| Compound | Space group | Case | Method | Remark | Result | lab value |
|---|---|---|---|---|---|---|
| TaPtCu4 | F-43m | - | r²SCAN | - | electronic DOS in a window of about ±0.2 eV centered on the Fermi energy 0.514 states/eV per atom | - |
| SnGe2SiTe8 | P-4 | - | r²SCAN | - | lowest q = 0 optical phonon frequency ν_opt (minus sign if imaginary) 27.40 cm^-1 | - |
| SrIrGe2 | R-3m | - | GGA-PBEsol | - | lowest q = 0 optical phonon frequency ν_opt (minus sign if imaginary) 64.21 cm^-1; ρph(300 K) in the ab plane 51.57 micro-ohm cm; phonon contribution to the c-axis resistivity at 300 K 288.1 micro-ohm cm; electron-phonon coupling constant λ 0.920; electronic mean free path ℓ at 300 K 2.410 nm | - |
| Cd2HgSeTe2 | Cm | - | GGA-PBEsol | without LO-TO splitting | highest phonon wavenumber at q = 0 (without LO–TO splitting) 176 cm^-1 | - |
| TiMo2Sn | Ama2 | - | GGA-PBEsol | without LO-TO splitting | highest phonon wavenumber at q = 0 (without LO–TO splitting) 286 cm^-1 | - |
| LiSO3F | C2/m | - | DD-RSH-CAM | - | theoretical Eg^dir 12.05 eV | - |
| B5N3PAs | Imm2 | +2.25% shear strain between [001] and [100] | r²SCAN | - | strain energy 3.262 meV/atom; shear stress τ 5.576 GPa | - |
| hexagonal ZnS | - | +1% biaxial strain in the (10-10) plane | vdW-DF-cx | - | cell volume per atom 20.2 Å^3/atom | unstrained ZnS (P63mc): volume = 19.81 Å³/atom (diffraction) |
| Pt4AsP6N | P1 | - | HSE06 | - | theoretical band gap 0.50 eV | - |
| ordered In0.6Al0.4P0.4As0.6 | Imm2 | +4.5% shear strain between [100] and [001] | GGA-PBEsol | - | strain energy 6.785 meV/atom; shear stress τ 1.944 GPa | - |
| LiAlTe2O8 | C2/m | on the lattice of LiAlSe2O8 | GGA-PBEsol | doubtful | relative permittivity εr (electronic contribution, averaged over directions) 3.945; mean long-wavelength refractive index 1.986 | - |
| Hf3Ru2Pt | P4/mmm | - | PET-OMat-S (machine-learned potential) | - | C44 65.16 GPa; ν (Hill average) 0.347; longitudinal wave velocity of the polycrystalline aggregate 4.277 km s⁻¹; transverse sound velocity vt of the polycrystalline aggregate 2.071 km s⁻¹; ΘD (elastic) 266.8 K | - |